DFT results

With DFT (r2SCAN), we obtain for Mg2Mn2S3Te (space group R3m) a volume of 24.9 Å³ per atom. Calculations on Ag2CuInS4 (space group I-42m) with DFT (r2SCAN) yield a volume of 21.9 Å³ per atom. Calculations on Ba3CoNb2O9 (space group P-3m1) with hybrid DFT (HSE06) yield a magnetic moment of 0.20 μB per atom. Experiment gives it a saturation moment per atom of 0.14 μB (powder, in a saturating field, 0.64 K, high-field VSM). With rev-vdW-DF2, we obtain for S3SeSn2 (space group Pm) (remark: doubtful: it relaxed to a cell whose proportions differ from the given one's by over 8%) an energy relative to the Cm order of -0.164 meV/atom.